Computed values

Within r²SCAN, Eu3Au2Zn2As4 [P-3m1] (remark: the magnetic order is undecided) is found to have a maximum on-site magnetic moment of 6.86 μB, a net magnetization of 0.97 T, an absolute value of the spin polarization at E_F of 77 % and a magnetic energy difference ΔE = E_other − E_FM (lowest-energy other order) of 1 meV per magnetic atom. ReMnBr₆ [P-31m, #162] was studied in r2SCAN+U+rVV10, where its maximum on-site magnetic moment equals 4.48 μB, its net magnetization equals 0.00 T and its magnetic energy difference ΔE = E_other − E_FM (lowest-energy other order) equals -82.9 meV per magnetic atom. Pt₃Pd₆RuMn₂ [P-3m1, #164] was studied in r²SCAN, where its maximum on-site magnetic moment equals 4.20 μB, its net magnetization equals 0.87 T, its absolute value of the spin polarization at E_F equals 29 % and its magnetic energy difference ΔE = E_other − E_FM (lowest-energy other order) equals 29 meV per magnetic atom. Cr₂MnS₄ [C2/m, #12] was studied in r²SCAN, where its maximum on-site magnetic moment equals 4.23 μB, its net magnetization equals 0.00 T and its magnetic energy difference ΔE = E_other − E_FM (lowest-energy other order) equals -52 meV per magnetic atom. Experimentally, Cr2MnS4 (Fd-3m) has an ordered moment of 4.7 μB (for Mn, at 4.2 K, by neutron diffraction) and a saturation moment per atom of 0.1757 μB (single crystal, 1.8 K, SQUID magnetometry). CoLa₂GeSb [P4/nmm, #129] was studied in r²SCAN (remark: the magnetic order is undecided), where its maximum on-site magnetic moment equals 1.72 μB, its net magnetization equals 0.15 T, its absolute value of the spin polarization at E_F equals 12 % and its magnetic energy difference ΔE = E_other − E_FM (lowest-energy other order) equals 0.0 meV per magnetic atom. Cr₃O₆H₂ [C2/m, #12] was studied in r2SCAN+U, where its maximum on-site magnetic moment equals 2.27 μB, its net magnetization equals 1.00 T, its absolute value of the spin polarization at E_F equals 100 % and its magnetic energy difference ΔE = E_other − E_FM (lowest-energy other order) equals 6 meV per magnetic atom. Within r2SCAN+U, Mo₂KCsF₆ [F-43m, #216] (remark: the magnetic order is undecided) is found to have a maximum on-site magnetic moment of 3.42 μB and a net magnetization of 0.12 T. Sr2CoCrO5 [Ima2] was studied in r2SCAN+U, where its maximum on-site magnetic moment equals 2.73 μB, its net magnetization equals 0.00 T and its magnetic energy difference ΔE = E_other − E_FM (lowest-energy other order) equals -105 meV per magnetic atom. Ni₂SeS [P-6m2, #187] was studied in r²SCAN, where its maximum on-site magnetic moment equals 1.18 μB, its net magnetization equals 0.00 T and its magnetic energy difference ΔE = E_other − E_FM (lowest-energy other order) equals -230 meV per magnetic atom. ReNiLa₂O₆ [R-3, #148] was studied in r2SCAN+U+rVV10 (remark: the magnetic order is undecided), where its maximum on-site magnetic moment equals 1.66 μB, its net magnetization equals 0.09 T and its magnetic energy difference ΔE = E_other − E_FM (lowest-energy other order) equals -23 meV per magnetic atom. CoCl₂ [Fm-3m, #225] was studied in r2SCAN+rVV10, where its maximum on-site magnetic moment equals 2.62 μB, its net magnetization equals 0.00 T and its magnetic energy difference ΔE = E_other − E_FM (lowest-energy other order) equals -9 meV per magnetic atom. In the lab, CoCl2 (rhombohedral, R-3m) shows an ordered moment of 3.1 μB (for Co, neutron diffraction). Within r2SCAN+U, GaFeNa₂O₄ [R-3m, #166] (remark: the magnetic order is undecided) is found to have a maximum on-site magnetic moment of 4.02 μB, a net magnetization of 0.70 T and a magnetic energy difference ΔE = E_other − E_FM (lowest-energy other order) of 0.0 meV per magnetic atom.